NbO₄V (#65), -1% biaxial strain in the (010) plane | PBEsol | volume 11 Å³/atom
ordered Ta₀.₅Nb₀.₅N (#187) | PBE | volume 11 Å³/atom
AlGaIn₂O₆ (#146), at 6 GPa | PBEsol | change in volume -2.883 %
stannite copper iron tin sulfide, +4.5% uniaxial strain along [110] | WC | density of states within about 0.2 eV of the Fermi level 0.376 states/eV per atom | spin polarisation near the Fermi level -57.77 % | largest spin moment on one atom 3.100 μB
O₆SnSr₂Zr (#83), +0.5% biaxial strain in the (110) plane | HSE06@PBE | calculated band gap 5.1 eV
Nb2WMo2 (I4/mmm), -1.5% uniaxial strain along [100] | LAK | density of states within about 0.2 eV of the Fermi level 0.515 states/eV per atom
β-indium(II) selenide, at 2 GPa | PBE+D3(BJ) | lattice constant a 3.967 Å | lattice constant c 16.31 Å | density 5.790 g/cm³ | mean distance to the nearest neighbour 2.637 Å; vs observed: InSe (P63/mmc) at ambient pressure: a = 4, c = 16.62 Å (powder, X-ray diffraction); InSe (hexagonal, P63/mmc) at ambient pressure: density = 5.55 g/cm³
Mo2Co (Fm-3m), at 3 GPa | PBEsol | density of states within about 0.2 eV of the Fermi level 1.225 states/eV per atom | mean Fermi velocity 3.491 10⁵ m/s